DFT results

## C1b MnPtSn
vdW-DF3-opt2 results
average volume per atom: 20 A^3/atom
observed: volume = 20.47 Å³/atom (diffraction)

## ThRh$_{3}$ (No. 221)
vdW-DF-cx results
average volume per atom: 17 A^3/atom
observed: volume = 17.82 Å³/atom (diffraction)

## LaNi12B6 (Cmc21)
r2SCAN+D3 results
average volume per atom: 10 A^3/atom
observed: volume = 10.37 Å³/atom (diffraction)

## marcasite-type OsP$_{2}$ (No. 58)
optB88-vdW results
average volume per atom: 15 A^3/atom
observed: volume = 14.64 Å³/atom (diffraction)

## SrGa$_{2}$S$_{4}$ (No. 70)
DFT (PBE) results
average volume per atom: 24 A^3/atom

## orthorhombic perovskite SrPbO$_{3}$
HSEsol results
average volume per atom: 14 A^3/atom
observed: volume = 14.54 Å³/atom (diffraction)

## TiRh$_{3}$ (No. 221)
DFT (PBEsol) results
average volume per atom: 14 A^3/atom
observed: volume = 13.96 Å³/atom (diffraction)

## InSb$_{2}$S$_{4}$Cl (No. 12)
optB88-vdW results
average volume per atom: 25 A^3/atom
observed: volume = 24.32 Å³/atom (293 K, diffraction)

## γ-CsPbI3 (Pnma)
vdW-DF3-opt2 results
remark: it relaxed far from the starting structure
average volume per atom: 46 A^3/atom
observed: volume = 44.51 Å³/atom (295 K, diffraction)

## chalcopyrite TlCuSe$_{2}$
revTPSS results
average volume per atom: 26 A^3/atom
observed: volume = 24.81 Å³/atom (diffraction)

## 1:2 ordered perovskite Ba$_{3}$MgTa$_{2}$O$_{9}$
r2SCAN0 results
average volume per atom: 14 A^3/atom
observed: volume = 13.65 Å³/atom (diffraction)

## stephanite (Ag$_{5}$SbS$_{4}$)
AM05 results
average volume per atom: 20 A^3/atom
observed: volume = 21.06 Å³/atom (diffraction)

## wolframite-type ZnWO$_{4}$
vdW-DF3-opt2 results
average volume per atom: 11 A^3/atom
observed: volume = 11.03 Å³/atom (diffraction)

## CrB-type NiB
revPBE+D3 results
average volume per atom: 8 A^3/atom
observed: volume = 8.02 Å³/atom (diffraction)

## L12 PdAu3 (Pm-3m)
revPBE+D3 results
average volume per atom: 16 A^3/atom

## KTaO3 (Pm-3m)
AM05 results
average volume per atom: 13 A^3/atom
observed: volume = 12.69 Å³/atom (298 K, diffraction)

## fluorite-type AuGa$_{2}$
DFT (PBE) results
average volume per atom: 20 A^3/atom
observed: volume = 18.57 Å³/atom (diffraction)

## kagome-staircase Ni$_{3}$V$_{2}$O$_{8}$
vdW-DF3-opt2 results
average volume per atom: 10 A^3/atom
observed: volume = 10.70 Å³/atom (diffraction)

## LaVO4 (P21/c)
PBE0 results
average volume per atom: 14 A^3/atom
observed: volume = 13.91 Å³/atom (diffraction)

## Ga$_{4}$SnS$_{7}$ (No. 7)
MS2 results
average volume per atom: 23 A^3/atom
observed: volume = 22.91 Å³/atom (293 K, diffraction)

## Co$_{2}$MnSn (No. 225)
DFT (r2SCAN) results
average volume per atom: 13 A^3/atom
observed: volume = 13.57 Å³/atom (diffraction)

## ferruccite (NaBF$_{4}$)
vdW-DF3-opt2 results
average volume per atom: 12 A^3/atom
observed: volume = 12.11 Å³/atom (diffraction)

## brownmillerite Sr$_{2}$Co$_{2}$O$_{5}$ (No. 46)
DFT (PBEsol) results
average volume per atom: 13 A^3/atom
observed: volume = 13.36 Å³/atom (diffraction)

## α-ThC$_{2}$ (No. 15)
rVV10 results
average volume per atom: 16 A^3/atom
observed: volume = 14.69 Å³/atom (diffraction)